r²SCAN run on TaNiPt [C2/m, No. 12], (001)-plane biaxial strain: +2% finished: density of electronic states g(E) within roughly 0.4 eV on either side of the Fermi level = 0.448 states/eV per atom, strain energy = 15.81 meV/atom, average in-plane stress (σxx + σyy)/2 (tensile > 0) = 8.143 GPa
rev-vdW-DF2 run on carbon tetrafluoride [Cmc2₁, No. 36] finished: electron band mass = 0.68 m0
GGA-PBEsol run on ordered Hf₀.₅Ti₁.₅Sn [P3̄m1, No. 164] (remark: doubtful: the average over energy may be far from the value at the Fermi level itself, and can even change the other way) finished: density of electronic states g(E) within roughly 0.4 eV on either side of the Fermi level = 0.889 states/eV per atom
GGA-PBEsol run on CrPd₂Zn₆ [C2/m, No. 12] finished: net magnetization = 0.4 Bohr magnetons per atom
GW (G0W0@PBE) run on antifluorite Li2Te [Fm-3m] finished: calculated Eg = 3.7 eV
PET-MAD-S 1.6+D3(BJ) (machine-learned potential) run on C₁₄H₂₄Ge₂ [C2/m, No. 12] finished: atomic volume = 10 Å3/atom
r²SCAN run on ordered Mg₀.₆Zn₀.₄S₀.₂Te₀.₈ [R3m, No. 160] finished: hole effective mass mh* harmonically averaged over directions = 0.386 m0
HSE run on 36H-silicon carbide, [0001] axis strained uniaxially by +4.5% finished: atomic volume = 11 Å3/atom [measured: unstrained SiC (P3m1): volume = 10.33 Å³/atom (diffraction)]
rev-vdW-DF2 run on Ru₃Ni [Pmm2, No. 25], (001)-plane biaxial strain: +0.75% finished: atomic volume = 13 Å3/atom
GGA-PBEsol run on calcium thioaluminate [I422, No. 97] finished: atomic volume = 21 Å3/atom
HSE06@PBE run on SnPbSe₂, isolated sheet, same cell size and shape as SnHgSe₂ (remark: doubtful) finished: E_vac − E_VBM = 5.7 eV
MS0 run on ordered AgInS₁.₅Te₀.₂₅Se₀.₂₅ [P1, No. 1] finished: hole effective mass mh* harmonically averaged over directions = 0.310 m0
GGA-PBEsol run on AgAu₄AlSn₂ [Pmm2, No. 25] finished: ΔEf = -0.1 eV atom⁻¹
HSE run on MgBe2Zn2S5 [R3m], R3m order with 20% unlike pairs finished: a = 3.695 Å, c = 45.97 Å, density = 3.055 g/cm3, mean nearest-neighbour (NN) spacing = 2.218 Å
r²SCAN run on Zr₃NbGa₂C₂ [P3̄m1, No. 164], P3̄m1 configuration, 0% heteroatomic pairs finished: ΔEf = -0.8 eV atom⁻¹
r²SCAN run on Mn₃Sn [Fm3̄m, No. 225] (remark: not the ground state) finished: density = 7.237 g/cm3, mean nearest-neighbour (NN) spacing = 2.764 Å, a = 6.384 Å, shortest interatomic distance involving Sn = 2.764 Å
SevenNet-l3i5 (machine-learned potential) run on Sr2ScNbO6 [P4/mbm] finished: highest zone-center phonon frequency of the computed cell = 784.2 1/cm, energy difference ΔE with respect to the I4/m ordered configuration = 51.70 meV/atom
CAM-B3LYP run on Ba2InGaO5 [Cm] finished: calculated lowest direct band-gap energy E_dir = 6.769 eV
r2SCAN+D3(BJ) run on SnSSe [P6₃mc, No. 186], (0001)-plane biaxial strain: +2% (remark: doubtful: two programs disagree under rev-vdW-DF2) finished: out-of-plane strain ε⊥ for the (0001) orientation = -1.467 %
RPA@r2SCAN run on ordered Mg₀.₅Zn₀.₅CN₂ [R3̄m, No. 166] (remark: doubtful: it includes the strain energy of another functional's geometry) finished: ΔEf = -0.3 eV atom⁻¹
vdW-DF run on Sr5Ga5Pb [P-6m2] finished: density of electronic states g(E) within roughly 0.4 eV on either side of the Fermi level = 0.374 states/eV per atom
optB88-vdW run on vacancy-ordered double perovskite cesium platinum iodide, (111)-plane biaxial strain: -0.75% finished: strain energy = 0.635 meV/atom, average in-plane stress (σxx + σyy)/2 (tensile > 0) = -0.328 GPa
r2SCAN+D3(BJ) run on Zn4SbP3Br4 [Cm] finished: hole effective mass mh* harmonically averaged over directions = 0.400 m0
r2SCAN+D3(BJ) run on C₁₆H₈O₃ [P2₁2₁2₁, No. 19] finished: electron band mass = 2.30 m0